| Compound | Space group | Theory | Average volume per atom [Å³/atom] | experiment |
|---|---|---|---|---|
| Sr2Ta2O7 | Imma | DFT-r2SCAN | 13.8 | Sr2Ta2O7 (Cmc21): volume = 13.84 Å³/atom (diffraction) |
| BaAuGe | P63/mmc | DFT-PBE | 28.8 | - |
| Sr2Mg(BO3)2 | C2/m | DFT-r2SCAN | 11.3 | volume = 11.35 Å³/atom (113 K, diffraction) |
| Pb3ZnGe3Si2O14 | P321 | DFT-r2SCAN | 13.2 | - |
| RbGaH2 | Cmcm | DFT-r2SCAN | 20.0 | RbGaH2 (Pnma): volume = 19.94 Å³/atom (298 K, diffraction) |
| SrMg₂Bi₂ | #164 | DFT-r2SCAN | 32.1 | - |
| Pd₄Pb₄GeAs | #8 | r2SCAN+rVV10 | 21.3 | - |
| ZnTaAsO6 | P312 | DFT-r2SCAN | 10.8 | - |
| beta-Pd₂As | - | DFT-r2SCAN | 15.6 | Pd2As (Cmc21): volume = 14.98 Å³/atom (diffraction) |
| Tl3SeBr | Cmc21 | DFT-r2SCAN | 35.7 | - |
| Li₂ZnIn₂O₅ | #8 | DFT-r2SCAN | 10.6 | - |
| inverse perovskite LiSrF₃ | - | DFT-r2SCAN | 11.1 | - |
| Zn3Te2I2 | I-42d | r2SCAN+rVV10 | 31.6 | - |
| Ba₃WN₄ | #61 | DFT-r2SCAN | 21.7 | - |
| Ni3Zn2Ge2 | R-3m | DFT-r2SCAN | 13.1 | - |
| ScTi10As12 | R3m | DFT-r2SCAN | 18.0 | - |
| CsBO₂ (cesium metaborate) | #5 | r2SCAN+rVV10 | 19.5 | CsBO2 (R-3c): volume = 18.71 Å³/atom (diffraction) |
| LaPt | #194 | DFT-PBE | 26.9 | - |
| Ti₂W₂C₃ | #12 | DFT-r2SCAN | 11.2 | - |
| LiScTiO₄ | #91 | DFT-r2SCAN | 11.2 | - |
| ScMo₃ | #223 | DFT-r2SCAN | 16.7 | - |
| KAgMg2Cl6 | Pmc21 | r2SCAN+rVV10 | 22.0 | - |
| Cs₂CaH₄ | #139 | r2SCAN+rVV10 | 22.7 | - |
| Be₃Ga₇AlI₁₆ | #1 | r2SCAN+rVV10 | 35.3 | - |